Calculated properties

- Hf₂TiCN₂ (space group P3m1, No. 156): PET-OMAD-S (machine-learned potential) bulk modulus B_0 243 GPa
- α-CsPbI₃: SevenNet-0+D3(BJ) (machine-learned potential) bulk modulus B_0 17 GPa; vs measured: CsPbI3 (Pnma): bulk modulus 14 GPa (powder, synchrotron XRD in a diamond anvil cell)
- hcp Zn (space group P6₃/mmc, No. 194): PBE bulk modulus B_0 132 GPa; vs measured: bulk modulus 69.4 GPa (hcp, polycrystal, 293 K)
- inverse perovskite Ba3PbO (space group Pm-3m): optB88-vdW bulk modulus B_0 39 GPa
- Mg2AsI (space group R3m): LDA bulk modulus B_0 27 GPa
- VCr2Sn (space group Fm-3m): PBEsol (remark: doubtful) bulk modulus B_0 168 GPa
- ordered Sn₀.₂Si₀.₈C (space group I4̄, No. 82): GFN1-xTB (tight binding) bulk modulus B_0 193 GPa
- In₄GaAlN₆ (space group Cm, No. 8): PET-OMAD-S (machine-learned potential) bulk modulus B_0 147 GPa